First-principles data

Crystal & Space group & System & Theory & Remark & Result & expt. \\
\hline
RuCoNi$_2$Si$_8$ & #10 & (001) biaxial strain, ε$_∥$ = -4.5%, ε$_⊥$ = 0 & PET-OMat-S (machine-learned potential) & - & E$_{strain}$ 64.66 meV atom⁻¹; average in-plane stress (tensile positive) -18.79 GPa & - \\
Co & Fm-3m & - & PBEsol & - & DOS near E$_F$ (about ±0.2 eV) 1.132 states/eV per atom; average Fermi velocity 3.779 10⁵ m/s; spin polarisation near the Fermi level -73.11 %; shear modulus (VRH average) 116.4 GPa; Hill Young's modulus E$_H$ 300.4 GPa; elastic constant C$_{11}$ 330.9 GPa & Young's modulus = 199.7 GPa (β (fcc), 298 K), C11 = 225 GPa (298 K); Co (P63/mmc): shear modulus = 74.82 GPa (polycrystal, 298 K) \\
K$_2$VNbO$_6$ & #123 & - & PET-OMat-S (machine-learned potential) & - & elastic constant C$_{44}$ 98.65 GPa; Voigt-Reuss-Hill Poisson ratio ν$_{VRH}$ 0.222; longitudinal sound velocity v$_l$ (polycrystalline) 8.645 km s⁻¹; aggregate shear-wave velocity V$_S$ 5.171 km s⁻¹; elastic-constant Debye temperature T$_D$ 734.8 K & - \\
MnCrGe$_2$ & #225 & - & LDA & without LO-TO splitting & maximum zone-center phonon frequency (no LO-TO splitting) 237 1/cm & - \\
TiTaSiGe & #47 & - & PET-OMat-S (machine-learned potential) & without LO-TO splitting & maximum zone-center phonon frequency (no LO-TO splitting) 354 1/cm & - \\
Na$_3$In$_2$CoO$_6$ & #12 & - & r2SCAN & - & theoretical smallest direct gap 2.151 eV & - \\
zinc silicon nitride (ZnSiN$_2$) & #160 & under an applied pressure of 6 GPa & PBEsol+D3 & - & volume 10.0 Å³/atom & - \\
CeOTe & #216 & - & SevenNet-0 (machine-learned potential) & - & lowest zone-centre optic mode frequency (negative when imaginary) -200.6 1/cm & - \\
3C-SiC & F-43m & +0.5% biaxial strain in the (111) plane & PET-OMat-S (machine-learned potential) & without LO-TO splitting & maximum zone-center phonon frequency (no LO-TO splitting) 776 1/cm & unstrained SiC (3C (zinc blende), F-43m): highest zone-centre phonon = 797.5 cm⁻¹ (292 K, FTIR reflectance) \\
Gd2O2Te & I4/mmm & on the lattice of La2O2Te & PBE0 & - & magnetic moment 2.80 μB per atom & - \\
TiW2CN2 & P-6m2 & - & r2SCAN & - & enthalpy of formation -0.87 eV atom⁻¹ & - \\
Ca$_2$ZrTiO$_6$ & #225 & - & rSCAN & doubtful: it includes the strain energy of another functional's geometry & enthalpy of formation -3.43 eV atom⁻¹ & - \\
MgGe$_2$HfO$_5$ & #156 & - & rSCAN & - & theoretical smallest direct gap 1.439 eV & - \\
Re2WMoTe8 & Pm & at 6 GPa & PBE+D3(BJ) & - & lattice parameter a 6.222 angstrom; cell length b 3.360 angstrom; c-axis lattice parameter 12.87 angstrom; mass density 10.40 g/cm^3; mean distance to the closest neighbouring atom 2.673 angstrom; shortest Te–neighbor distance in the first coordination shell 2.635 angstrom & - \\
PtPdSe$_2$S$_2$ & #14 & - & PBE & doubtful: it relaxed to a cell whose proportions differ from the given one's by over 8% & m$_e$* 0.73 m₀ & - \\
BaSrTi2O6 & P4mm & - & PBE0+D3(BJ)-ATM & - & theoretical electronic band gap 4.04 eV & Ba0.5Sr0.5TiO3 (alloy, Pm-3m): optical gap = 3.2 eV (film, spin-coated at 8000 rpm on Si(100), annealed 850 C, reflectance Tauc plot) \\